According to DFT-LDA, AlCr$_2$V$_3$ (P4/mmm) has a DOS within ~0.4 eV of E$_F$ of 0.911 states/eV per atom.
At the HSE level, NiTe(11-20) surface (R3m) (20.7 Å thick) shows a calculated E$_{gap}$ of 0.00 eV.
At the GGA-PBEsol level, neutral antisite barium on the gallium sublattice in Al$_4$GaBa$_2$Si$_3$ (P-4m2) (40 atoms per supercell, pure elements as reference) (remark: doubtful) shows a ΔE$_f$ of 3.20 eV.
At the GGA-PBEsol level, the (11-20) surface of SrPuO4 (R-3m) (3.9 Å film) shows a mean nearest-neighbor separation of 2.062 angstrom, a z$_{max}$ − z$_{min}$ of the slab's atomic positions of 2.456 angstrom and a shortest interatomic distance of 1.914 angstrom.
At the MACE-MPA-0 (machine-learned potential) level, PbSnSb$_2$O$_4$Cl$_2$ (Amm2) shows a mean atomic volume of 19.6 Å3/atom.
At the MS-B86bl level, vanadium-site molybdenum in AlB2-type VB$_2$ (1/8 substitution) shows a substitution energy of 1.43 eV.
According to GGA-PBEsol, Al$_4$Fe$_3$Mn$_2$ (P-3m1) has a mean atomic volume of 11.8 Å3/atom.
According to GGA-PBEsol, platinum-site iridium (14-fold site) in Ni$_2$Pt$_2$Co$_3$Fe$_3$ (Pm) (1/6 substitution) has a lattice parameter a of 6.384 angstrom, a b-axis lattice constant of 2.720 angstrom, a c lattice constant of 6.773 angstrom, a mean dopant–neighbour distance over the 14 closest atoms of 2.703 angstrom and an atomic volume change ΔΩ/Ω$_0$ of -0.201 %.
According to GGA-PBEsol, indium-site tin (11-fold site) in In$_5$PdCa (P4/mmm) (1/20 substitution) has a DOS within ~0.4 eV of E$_F$ of 0.383 states/eV per atom.
According to BLYP, the (110) surface of RuIr2Co (P4/mmm) (7.5 Å film) has a work function Φ of 4.49 eV.
According to SOGGA, WGe2 (I4/mmm) has a DOS within ~0.4 eV of E$_F$ of 0.270 states/eV per atom.
According to HSE, CaAg2GaS4 (I-42m) has a DOS within ~0.4 eV of E$_F$ of 0.194 states/eV per atom.
According to r²SCAN, nickel-site manganese (next to 12 Ni) in Ni$_5$Pd$_3$ (R-3m) (20% Mn doping) has a DOS within ~0.4 eV of E$_F$ of 0.765 states/eV per atom, a spin polarization ratio near the Fermi energy of -56.21 %, a net magnetic moment of the simulation cell (spin only) of 7.644 μB and a largest atomic spin magnetic moment of 3.569 μB.
At the DFT-LDA level, Nb$_2$Ta$_3$Te$_4$ (Cm) (remark: doubtful: it includes the strain energy of another functional's geometry) shows an excess enthalpy over a mechanical mixture of I4/m Nb$_5$Te$_4$ and I4/m Ta$_5$Te$_4$ of 17.04 meV per atom.
According to HSE, a neutral gallium monovacancy (4-fold site) in Ga$_6$Au$_3$Sr$_2$ (P31m) (calculated in a cell of 33 atoms) has a DOS within ~0.4 eV of E$_F$ of 0.366 states/eV per atom.
At the MS0 level, Zn$_3$Rh$_4$Sb(100) surface (I4/mmm) (10.8 Å thick) (remark: doubtful: it includes the strain energy of another functional's geometry) shows a specific surface energy of 1.61 J m-2.
According to r²SCAN, CuAgHf$_2$ (P4mm) has a lattice parameter a of 3.340 angstrom, a c lattice constant of 6.462 angstrom, a density of 12.17 g/cm³, a mean nearest-neighbor separation of 2.791 angstrom and a shortest interatomic distance of 2.745 angstrom.
At the MS-B86bl level, Zr3NbS8 (R-3m) shows a DOS within ~0.4 eV of E$_F$ of 0.350 states/eV per atom.
According to HSEsol, SrBaNaO$_6$I (F-43m) has a calculated E$_{gap}$ of 4.75 eV.
At the TM level, Bi$_2$Te$_2$Se(010) surface (P2$_1$/m) (6.5 Å thick) (remark: doubtful: the cell's symmetry or starting geometry may have kept it from a lower structure) shows a calculated smallest valence-to-conduction band gap at the same k-point of 0.678 eV. When bulk Bi2Te2Se (R-3m) is measured, the band gap is 0.29 eV (maximum of Bi2Te3-Bi2Se3 alloy series, near this composition).
According to WC, ZnBe$_3$Te$_2$S$_2$ (Cmm2) has a mean atomic volume of 19.3 Å3/atom.
According to r²SCAN, Cu$_6$NiPt(010) surface (C2/m) (5.5 Å thick) has a specific surface energy of 1.91 J m-2.
At the rev-vdW-DF2 level, iridium-site hafnium in alpha-IrLi$_2$O$_3$ (C2/m) (1/6 substitution) shows a calculated largest spacing between adjacent energy levels near the Fermi level of 1.596 eV and a calculated energy gap between occupied and unoccupied states of 0.000 eV. In experiments on undoped IrLi2O3 (C2/m), the band gap is 0.34 eV (optical conductivity onset).
According to r2SCAN-L, a neutral Cu-on-Ge antisite in Cu2MnGeS4 (Pmn21) (32-atom cell) has a calculated largest spacing between adjacent energy levels near the Fermi level of 0.276 eV and a calculated energy gap between occupied and unoccupied states of 0.000 eV. Experiment gives undoped Cu2MnGeS4 (Pmn21) a band gap of 1.9 eV.
At the DFT-LDA level, the (311) surface of Ni (Fm-3m) (11.5 Å film) shows a total magnetic moment per atom of 0.64 μB/atom.
At the r2SCAN+SOC level, niobium-site tungsten in AuNb (Cmme) (1/16 substitution) (remark: doubtful: it includes the strain energy of another functional's geometry) shows a substitution energy of 0.80 eV.
According to HISS, the (010) surface of BiAs3Se6 (P21/m) (7.7 Å film) (remark: doubtful: it includes the strain energy of another functional's geometry) has a specific surface energy of 0.10 J m-2.
According to HSE, aluminum-site tin (site 7 of 7) in Al$_7$As$_5$Sb$_2$ (R3m) (1/21 substitution) (remark: doubtful) has a calculated largest spacing between adjacent energy levels near the Fermi level of 0.567 eV, a net magnetic moment of the simulation cell (spin only) of 0.500 μB and a largest atomic spin magnetic moment of 0.074 μB.
At the MACE-MPA-0 (machine-learned potential) level, strontium-site sodium in orthorhombic SnSrO$_3$ (Pnma) (1/8 substitution) shows a substitution energy of 3.95 eV.
According to GGA-PBEsol, a neutral molybdenum monovacancy in BiMo$_6$Se$_8$ (R-3) (calculated in a cell of 30 atoms) has a DOS within ~0.4 eV of E$_F$ of 0.439 states/eV per atom.
According to GGA-PBEsol, TiHf$_3$C$_3$N (Amm2) has a mean atomic volume of 11.5 Å3/atom.
According to PET-OMat-S (machine-learned potential), a neutral nickel monovacancy in NiPd$_3$ (P4/mmm) (Pd-rich limit, 32-atom supercell) has a ΔE$_f$ of 0.98 eV.